Simulation summary

formula	space group	case	expt.	theory	remark	result
CsCl-type CoSi	Pm-3m	-	-	MS-B86bl	-	DOS within ~0.4 eV of E_F 0.523 states/eV per atom; electron spin polarization in an energy window around E_F -62.81 %; maximum site-projected spin moment 0.917 μ_B
Zr4CN	I41md	-	-	r²SCAN	-	DOS within ~0.4 eV of E_F 0.554 states/eV per atom
Ta2Si	I4/mcm	-	-	LDA	-	DOS within ~0.4 eV of E_F 0.606 states/eV per atom
A15 Mo3Pt	Pm-3n	-	-	LDA	-	DOS within ~0.4 eV of E_F 1.017 states/eV per atom
HfScMn4Al8	P4/mmm	-	-	HSE06	-	DOS within ~0.4 eV of E_F 0.355 states/eV per atom; electron spin polarization in an energy window around E_F -16.96 %; maximum site-projected spin moment 3.514 μ_B
Y4TeSe2	R-3m	-	-	LDA	-	DOS within ~0.4 eV of E_F 0.652 states/eV per atom
ScSi	P21/m	-	-	r²SCAN	-	DOS within ~0.4 eV of E_F 0.491 states/eV per atom
Si8CGe7	Pm	Si-site Ga (site 3 of 8), on 1 of 16 sublattice sites	-	r2SCAN+D3(BJ)	-	DOS within ~0.4 eV of E_F 0.127 states/eV per atom
BaAu3Ga2	P6/mmm	neutral Au vacancy, 36-atom cell	-	HSE06	-	DOS within ~0.4 eV of E_F 0.403 states/eV per atom
Zr6RhAs2	P31m	neutral Zr vacancy (13-fold site), 27-atom cell	-	HSE06	-	DOS within ~0.4 eV of E_F 0.654 states/eV per atom
Sc6P2S3O	P-1	-	-	HSE06	-	DOS within ~0.4 eV of E_F 0.295 states/eV per atom
TiPt4S4Se6	P3m1	neutral Pt-on-Se antisite (site 3 of 6), 45-atom simulation cell	-	rev-vdW-DF2	-	DOS within ~0.4 eV of E_F 0.267 states/eV per atom
HfNb2Si2C5	Cm	-	-	LDA	-	DOS within ~0.4 eV of E_F 0.352 states/eV per atom
CaPt4P2	P42/mnm	neutral vacancy on the Pt sublattice, 28-atom simulation cell	-	HISS	-	DOS within ~0.4 eV of E_F 0.333 states/eV per atom
Ru3Cu8	C2/m	-	-	PBEsol	-	DOS within ~0.4 eV of E_F 0.998 states/eV per atom
ScPtZn	Cmcm	neutral Pt-on-Sc antisite, 36-atom simulation cell	-	PBEsol	-	DOS within ~0.4 eV of E_F 0.500 states/eV per atom
Hf4S3Se3Te2	P1	-	-	r2SCAN+D3(BJ)	-	DOS within ~0.4 eV of E_F 0.147 states/eV per atom
Nb5SiAs2	C2/c	neutral Nb-on-As antisite, 32-atom simulation cell	-	PBEsol	doubtful: it relaxed to a cell whose proportions differ from the given one's by over 8%	DOS within ~0.4 eV of E_F 0.575 states/eV per atom
Hf4Zr3C7	R3m	neutral vacancy on the Hf sublattice (site 2 of 4), 42-atom simulation cell	-	WC	-	DOS within ~0.4 eV of E_F 0.270 states/eV per atom
Pt5AlSn	P4/mmm	neutral vacancy on the Pt sublattice (11-fold site), 28-atom simulation cell	-	vdW-DF-cx	-	DOS within ~0.4 eV of E_F 0.497 states/eV per atom
Zr3Rh2AuAl3	P-62m	neutral N at an interstitial site, 27-atom simulation cell	-	r2SCAN+SOC	doubtful: the average over energy may be far from the value at the Fermi level itself, and can even change the other way	DOS within ~0.4 eV of E_F 0.375 states/eV per atom
RhCo	P3m1	Rh-site Ag (site 5 of 7), 14.3% Ag doping	-	PBEsol	-	DOS within ~0.4 eV of E_F 1.223 states/eV per atom; electron spin polarization in an energy window around E_F -17.06 %; total spin magnetic moment of the cell 13.55 μ_B; maximum site-projected spin moment 1.896 μ_B
Ba2Zn2Al	C2/m	Zn-site Ag (9-fold site), on 1 of 12 sublattice sites	-	HSE06	doubtful: it relaxed to a cell whose proportions differ from the given one's by over 8%	DOS within ~0.4 eV of E_F 0.684 states/eV per atom
Ba2CaRuFe2O9	P-3m1	-	-	HSE06	-	DOS within ~0.4 eV of E_F 0.077 states/eV per atom; electron spin polarization in an energy window around E_F 98.46 %; maximum site-projected spin moment 3.904 μ_B
L12 TiAl3	Pm-3m	Nb substituting for Ti, 1 in 8	-	r2SCAN+D3(BJ)-ATM	-	DOS within ~0.4 eV of E_F 0.514 states/eV per atom
Sc5PdNi4	P4/mmm	neutral Ni vacancy (site 2 of 2), 40-atom cell	-	EV93	-	DOS within ~0.4 eV of E_F 0.720 states/eV per atom
Nb6Mo5Co	C2/m	neutral Co-on-Nb antisite (next to 1 Co and 7 Mo), 24-atom simulation cell	-	r²SCAN	-	DOS within ~0.4 eV of E_F 0.697 states/eV per atom; electron spin polarization in an energy window around E_F 9.83 %; total spin magnetic moment of the cell 4.316 μ_B; maximum site-projected spin moment 1.894 μ_B
CuAl2-type FeSn2	-	-	ordered moment = 1.7 μB (for Fe, 5 K, magnetic structure in MAGNDATA)	PBEsol	not the ground state	DOS within ~0.4 eV of E_F 0.629 states/eV per atom; electron spin polarization in an energy window around E_F -31.14 %; maximum site-projected spin moment 1.587 μ_B
CaPtPb2O6	Cmmm	neutral Ca-on-Pb antisite, 30-atom simulation cell	-	vdW-DF2	-	DOS within ~0.4 eV of E_F 0.506 states/eV per atom
LaNi4Si	Cmmm	La-site Hf, on 1 of 6 sublattice sites	-	HISS	-	DOS within ~0.4 eV of E_F 0.383 states/eV per atom
TaIr3Al2	P4/mmm	Ga substituting for Al, 1 in 8	-	r²SCAN	-	DOS within ~0.4 eV of E_F 0.287 states/eV per atom
Ti3Ru2Au	P4/mmm	-	-	optB88-vdW	-	DOS within ~0.4 eV of E_F 0.798 states/eV per atom